Formula; Space group; System; experiment; Theory; Result
CuFeSeTe; R3m; -; -; WC; total magnetic moment per atom 0.69 μ_B/atom
W₃CrN₄; C2/m; at 10 GPa; -; r2SCAN meta-GGA; total magnetic moment per atom 0.00 μ_B/atom
chalcopyrite CuGaS2; I-42d; -1.2% biaxial strain in the (100) plane; unstrained CuGaS2 (I-42d): volume = 18.72 Å³/atom (diffraction); r2SCAN meta-GGA; average volume per atom 18.4 Å³/atom
Mg2SiGeO6; R3; +0.5% biaxial strain in the (0001) plane; -; DFT-LDA; "min. optical phonon freq. at Γ (imag. as negative) 249.7 cm-1; mean electronic dielectric constant ε∞ 3.369; n∞ (orientational average) 1.835; ne − no -0.080"
ordered Sc₀.₇₅In₀.₂₅N; C2/m; -; -; GLLB-SC; theoretical smallest direct gap 2.841 eV
TiPd₅; F-43m; -; -; DFT (PBE); E_form -0.18 eV per atom
Ta2O5; Cmmm; -; Ta2O5 (Pmmm): volume = 12.73 Å³/atom (diffraction); PET-MAD-S 1.6+D3(BJ) (machine-learned potential); average volume per atom 13.7 Å³/atom
NbV₂Si₆; C222; -; -; DFT-LDA; near-Fermi-level density of states (DOS, window half-width ≈ 0.2 eV) 0.519 states/eV per atom